Simulation summary

Compound, Space group, Case, Functional, Remark, Result, measured
NiAs-type chromium antimonide, -, -, DFT (PBEsol), -, density of states within about 0.4 eV of the Fermi level 0.600 states/eV per atom; spin polarisation near the Fermi level 27.30 %; largest spin moment on one atom 2.631 μB, "ordered moment = 2.8 μB (NiAs type, for Cr, neutron diffraction)"
Ga2PAs, P3m1, -, DFT (PBE), -, volume 22.3 Å³ per atom, -
MoSiC2, P3m1, -, PET-MAD-S 1.6 (machine-learned potential), -, shear modulus (Hill average) 91.02 GPa; Young's modulus (Hill average) 239.0 GPa; elastic constant C11 349.6 GPa; elastic constant C12 128.3 GPa; elastic constant C13 136.8 GPa; elastic constant C33 421.4 GPa, -
ZnCdSeTe, P3m1, +2% biaxial strain in the (11-20) plane, DFT (PBEsol), -, lattice constant a 4.328 Å; lattice constant c 21.66 Å; density 5.559 g/cm³; mean distance to the nearest neighbour 2.589 Å; shortest distance from Cd to its first shell of neighbours 2.640 Å; longest distance from Cd to its first shell of neighbours 2.838 Å, -
2H-gallium antimonide, -, -, PET-MAD-S 1.6+D3(BJ) (machine-learned potential), -, elastic constant C44 25.97 GPa; Poisson's ratio (Hill average) 0.247; Vickers hardness (empirical estimate) 4.747 GPa; longitudinal speed of sound in a polycrystal 4.093 km/s; transverse speed of sound in a polycrystal 2.371 km/s; elastic Debye temperature 256.7 K, "GaSb (F-43m): microindentation hardness = 4.48 GPa, longitudinal speed of sound = 4.26 km/s (298 K), transverse speed of sound = 2.52 km/s, Debye temperature = 266 K (referred to 0 K); GaSb (zincblende, F-43m): Poisson's ratio = 0.31"
Zn2AsI, R-3m, -, PET-MAD-S 1.6 (machine-learned potential), -, lowest optical phonon at the zone centre (negative if imaginary) -49.40 cm⁻¹, -
Ge2N2O, Cmc21, -, MACE-MPA-0 (machine-learned potential), -, volume 14.2 Å³ per atom, volume = 13.68 Å³/atom (diffraction)
AgNiCoTi, P4mm, -, BLYP, doubtful: it includes the strain energy of another functional's geometry, formation energy -0.13 eV per atom, -